In the lab, Bi0.5Na0.5TiO3 (rhombohedral perovskite, R3c) shows a band gap of 3.07 eV (powder, UV-vis absorption). With LAK, we obtain for sodium bismuth titanate (NaBiTi2O6) in C2/m, No. 12 a computed direct band gap of 3.366 eV.

As measured, Si0.5Ge0.5 (alloy, amorphous) has an optical gap of 1.45 eV (film, hydrogenated a-Si,Ge:H, about 50 at.% Ge, glow discharge, Tauc plot). Calculations on zinc blende Si0.5Ge0.5 (biaxial ε_∥ = +0.8%, (001) plane) with GFN1-xTB (tight binding) yield a computed band gap of 0.27 eV.

In the lab, Li9Ge4 (Cmcm) shows a volume of 16.61 Å³/atom (diffraction). With PBE, we obtain for Li9Ge4 in P6_3/mmc, No. 194 a cell volume per atom of 15.9 Å³ per atom.

Calculations on Ti2NbN3 in Immm, No. 71 with AM05 yield a cell volume per atom of 9.7 Å³ per atom.

With GFN1-xTB (tight binding), we obtain for W3ReSe8 in Pmm2, No. 25 an electronic density of states near the Fermi level (within about 0.4 eV) of 0.227 states/eV per atom.

Calculations on AuGaTe2 in I4/mcm, No. 140 with LDA (remark: doubtful: it includes the strain energy of another functional's geometry) yield a formation energy of 0.11 eV atom⁻¹.

With PBEsol, we obtain for Ba2LaSbO6 in C2/m, No. 12 (at 3 GPa) an a of 10.44 Å, a b-axis lattice constant of 6.021 Å, a unit-cell edge length c of 6.101 Å, a volumetric mass density of 6.696 g/cm^3, an avg. NN distance r_NN of 2.174 Å and a shortest center-to-vertex distance in the La coordination polyhedron of 2.325 Å.

Calculations on InGaAl2Sb4 in Pmm2, No. 25 with revPBE yield a formation energy of -0.18 eV atom⁻¹.

With PBE, we obtain for NiAl2 in P-3m1 (remark: doubtful) a mean Fermi velocity ⟨v_F⟩ of 5.746 10⁵ m/s.

With PBEsol, we obtain for ordered Ge0.5Si2.5N4 in Pm, No. 6 (biaxial ε_∥ = -1.2%, (010) plane) a harmonic mean of the directional hole effective masses of 1.027 m₀ and a half-trace of the in-plane stress tensor (compression negative) of -6.353 GPa.

Calculations on CsCdClI2 in Pmmm, No. 47 with PW91 yield a computed band gap of 1.67 eV.

Calculations on Zn2Hg3SeTe4 in Imm2, No. 44 with r²SCAN yield a volumetric mass density of 6.987 g/cm^3, an avg. NN distance r_NN of 2.663 Å, an a of 4.464 Å, a b-axis lattice constant of 22.30 Å, a unit-cell edge length c of 6.311 Å and an average of the 4 shortest interatomic distances from the Zn site of 2.661 Å.

With PBE, we obtain for RuNi3Si8 in Cmmm, No. 65 a formation energy of -0.36 eV atom⁻¹.

Calculations on Li6AsPO8 in P23, No. 195 with SevenNet-l3i5 (machine-learned potential) (remark: without LO-TO splitting) yield a highest-frequency Γ mode without LO–TO splitting of 968 cm⁻¹.

Calculations on a sheet of GeSSe with HSE03 (remark: doubtful) yield an electron affinity (EA) of 5.70 eV.

With PBEsol, we obtain for an ultrathin sheet of BiSbSeTe2 (biaxially strained in plane by +1.5%) (remark: without LO-TO splitting) a highest-frequency Γ mode without LO–TO splitting of 172 cm⁻¹.